Computed values

Crystal; Symmetry; System; Theory; Atomic volume [Å3/atom]; experiment
triclinic C10H14MgN4O8; P-1, triclinic; P = 2 GPa; rVV10; 8.5; C10H14MgN4O8 (P-1) at ambient pressure: volume 9.69 Å³/atom (293 K, diffraction)
Na3LaAs2; P-3m1; -; r2SCAN+D3(BJ); 23.4; -
hexagonal Pb2RhHf6; P-62m, hexagonal; -1% axial strain in the [0001] direction; PBEsol; 21.0; -
beta-PbO; Pbcm; at 0.5 GPa; r2SCAN+D3(BJ); 19.0; PbO (Pbcm) at ambient pressure: volume 19.22 Å³/atom (diffraction)